Nb5CuB3 [Pm] was studied in DFT (r2SCAN), where its cell volume per atom equals 13.0 Å3/atom.
FeOsO4 [P2/c, #13] was studied in DFT (r2SCAN), where its cell volume per atom equals 10.4 Å3/atom.
Within DFT (r2SCAN), CuZr2O5 [Cc] is found to have a cell volume per atom of 11.3 Å3/atom.
Within r²SCAN+rVV10, La3NbS5 [P6_3/mcm, #193] is found to have a cell volume per atom of 22.2 Å3/atom.
Sn3As2 [R-3m, #166] (spin polarization neglected) was studied in r²SCAN+rVV10, where its cell volume per atom equals 25.2 Å3/atom.
Rh2OS2 [P2/c, #13] was studied in r²SCAN+rVV10, where its cell volume per atom equals 13.6 Å3/atom.
Within DFT (r2SCAN), ZnTaN2 [Pmma] (no spin) is found to have a cell volume per atom of 13.5 Å3/atom.
YAgTa2Te6 [P-1, #2] (spin polarization neglected) was studied in r²SCAN+rVV10, where its cell volume per atom equals 27.9 Å3/atom.
Within DFT (r2SCAN), ScFe3Al2 [C2/m] is found to have a cell volume per atom of 14.1 Å3/atom.
Within DFT (r2SCAN), CaAl5P3 [P2_1/m, #11] is found to have a cell volume per atom of 20.0 Å3/atom.
Within DFT (r2SCAN), Ti2Nb3Fe10Sn5 [Immm, #71] is found to have a cell volume per atom of 14.7 Å3/atom.
Nb2CS [P-3m1, #164] (spin polarization neglected) was studied in DFT (r2SCAN), where its cell volume per atom equals 15.7 Å3/atom.
Within DFT (r2SCAN), Zn [I4/mmm, #139] is found to have a cell volume per atom of 14.7 Å3/atom. In experiments on Zn (P63/mmc), the volume is 15.21 Å³/atom (diffraction).
Ru2Cu4Si [I4/mmm, #139] was studied in DFT (r2SCAN), where its cell volume per atom equals 12.1 Å3/atom.
Within DFT (r2SCAN), LiRuO3 [R3c, #161] is found to have a cell volume per atom of 9.8 Å3/atom.
ScTi3Sb4 [R-3m, #166] was studied in r²SCAN+rVV10, where its cell volume per atom equals 22.6 Å3/atom.